Simulation summary

Calculations on NbMoGe₂ [Imm2] with r²SCAN yield a mass density of 8.163 g/cm3, a mean NN distance of 2.571 Å, an a-axis lattice constant of 3.352 Å, a b of 3.512 Å, a c-axis lattice parameter of 11.55 Å and a mean distance between the germanium site and the 6 closest atoms of 2.601 Å.
Calculations on ordered Sr₀.₅Ca₀.₅GeSe₂ [P2/m] with PET-OMat-S (machine-learned potential) yield a cell volume per atom of 26.2 Å³/atom.
Calculations on ordered Ga₀.₅Al₀.₅As [P3m1] ((0001) in-plane biaxial strain of +1%) with r²SCAN0 yield a calculated lowest direct band-gap energy E_dir of 2.320 eV.
Calculations on HfTaNbC₃ [P3̄m1] with r²SCAN yield a cell volume per atom of 11.6 Å³/atom.
Calculations on LaCuGa₆ [P4/mmm] with r²SCAN yield a mass density of 6.945 g/cm3, a mean NN distance of 2.618 Å, an a-axis lattice constant of 4.409 Å, a c-axis lattice parameter of 7.635 Å and a mean distance between the copper site and the 8 closest atoms of 2.548 Å.
With MACE-MPA-0 (machine-learned potential), we obtain for defect stannite ZnIn₂Se₄ a cell volume per atom of 28.8 Å³/atom. In experiments on ZnIn2Se4 (I-4), the volume is 26.60 Å³/atom (diffraction).
Calculations on Hf3Al2B4 [R32] (-1.6% uniaxial strain along [1-100]) with LDA yield a cell volume per atom of 11.9 Å³/atom.
With HSE06+D3, we obtain for CaAgSeI [R3̄m] (same cell size and shape as CaAgTeI) a calculated lowest direct band-gap energy E_dir of 2.364 eV.
Calculations on LaOI [P4/nmm] with r²SCAN+D3(BJ) yield a minimum optical phonon frequency ω_min at the Γ point (imaginary modes negative) of 62.88 1/cm, a directionally averaged lattice thermal conductivity κL at 300 K of 6.014 W/(m K), a phonon thermal conductivity κph in the plane normal to c at 300 K of 8.457 W/(m K) and an average lattice thermal conductivity of the isotopically pure crystal at 300 K of 6.018 W/(m K).
Calculations on Li3YSc2S3Te3 [P31m] (-1.6% biaxial strain in the (10-10) plane) with HSE06 yield a c-axis lattice parameter of 6.780 Å, a mass density of 3.894 g/cm3, a mean NN distance of 2.501 Å, a distance from sulfur to the closest atom in its first coordination shell of 2.349 Å, a longest S bond length in the first coordination shell of 2.718 Å and a (101̄0) out-of-plane strain of 1.023 %.
Calculations on In3GaAs3Sb [Pmm2] with MACE-MPA-0 (machine-learned potential) (remark: without LO-TO splitting) yield a top zone-centre optical mode of 218 1/cm.
Calculations on CuAl3N2S2 [P-4m2] with MACE-MPA-0 (machine-learned potential) yield a Voigt–Reuss–Hill shear modulus of 50.58 GPa, an isotropic Young's modulus in the Voigt–Reuss–Hill (VRH) scheme of 133.6 GPa, a stiffness matrix element C11 of 212.6 GPa, a stiffness matrix element C12 of 57.60 GPa, a stiffness matrix element C13 of 103.4 GPa and a stiffness matrix element C33 of 165.8 GPa.
Calculations on ordered Mg₀.₈Zn₀.₂O [I4/mmm] ((001) in-plane biaxial strain of -1.2%) with PBEsol yield a cell volume per atom of 9.3 Å³/atom.
Calculations on LaTaN₂S [P4mm] with PBEsol (remark: doubtful) yield a static dielectric constant ε0 of 44.9.
Calculations on YMn₂Ge₂ [I4/mmm] with HISS yield a calculated energy gap of 0.00 eV.
Calculations on NaAu₃HfTe₄ [P4̄3m] with r²SCAN yield a cell volume per atom of 31.1 Å³/atom.
With HSE06, we obtain for ZrSn2CuN [P4/mmm] an E_form of 0.12 eV atom⁻¹.
Calculations on K₂CdCl₂Br₂ [I4/mmm] with WC yield an E_form of -1.64 eV atom⁻¹.
Calculations on Y₂MoO₂ [I4/mmm] with HSE06 (remark: not the ground state) yield an E_form of -1.88 eV atom⁻¹.
Calculations on half-Heusler YNiBi [F4̄3m] with HSE06 (remark: doubtful: the run may have ended in a false, metastable or unconverged electronic or spin state) yield a calculated energy gap of 0.31 eV.
Calculations on ZrMn2Co2Cu [Imm2] with PBEsol (remark: not the ground state; doubtful: the run may have ended in a false, metastable or unconverged electronic or spin state) yield a mixing enthalpy with respect to F4̄3m ZrCo₄Cu and F4̄3m ZrMn₄Cu of -0.164 meV/atom.
Calculations on CsRb₂MgBr₅ [Immm] with r²SCAN yield an a-axis lattice constant of 5.282 Å, a b of 7.940 Å, a c-axis lattice parameter of 16.02 Å, a mass density of 3.596 g/cm3, a mean NN distance of 2.969 Å and a distance from cesium to the closest atom in its first coordination shell of 3.877 Å.
Calculations on ThCr2Si2-type SmIr₂Si₂ with r²SCAN yield a density of states N(E) averaged over approximately EF ± 0.2 eV of 1.072 states/eV per atom, an electron spin polarization in an energy window around EF of 71.40 % and a largest single-site spin moment (m_max) of 5.535 μ_B.
Calculations on ordered ZnS₀.₇₅Se₀.₂₅ [P4̄m2] with PBEsol yield a calculated energy gap of 1.77 eV.
Calculations on Ru₅Ni [P6̄m2] (under 5 GPa pressure) with r²SCAN yield a minimum optical phonon frequency ω_min at the Γ point (imaginary modes negative) of 83.73 1/cm.
With SevenNet-l3i5 (machine-learned potential), we obtain for Ta₃Nb₂CN₄ [P3m1] a Voigt–Reuss–Hill shear modulus of 173.8 GPa, an isotropic Young's modulus in the Voigt–Reuss–Hill (VRH) scheme of 444.2 GPa, a stiffness matrix element C11 of 547.4 GPa, a stiffness matrix element C12 of 228.3 GPa, a stiffness matrix element C13 of 174.5 GPa and a stiffness matrix element C33 of 762.1 GPa.
Calculations on LaGaOSeS [P2₁/m] with BEEF-vdW yield an E_form of -1.89 eV atom⁻¹.
With HSE12s, we obtain for Al4P3As [R-3m] a minimum optical phonon frequency ω_min at the Γ point (imaginary modes negative) of 82.34 1/cm.
With HSE06, we obtain for EuNiGe₃ [I4mm] an E_form of -0.51 eV atom⁻¹.
Calculations on Ba₂AgAu₄Bi₃ [P4̄m2] with PET-OMAD-S (machine-learned potential) yield a cell volume per atom of 26.9 Å³/atom.
With PBEsol, we obtain for PbGe₃Sn₂S₂Se₄ [Amm2] (remark: doubtful: the cell and its end members may not have kept one structure) a mixing enthalpy with respect to I4mm Pb₂SnSSe₂ and I4mm Ge₂SnSSe₂ of 7.128 meV/atom.
Calculations on CaCd₂Al₂Se₆ [P1] with r²SCAN+D3(BJ) (remark: doubtful: it includes the strain energy of another functional's geometry) yield an E_form of -1.05 eV atom⁻¹.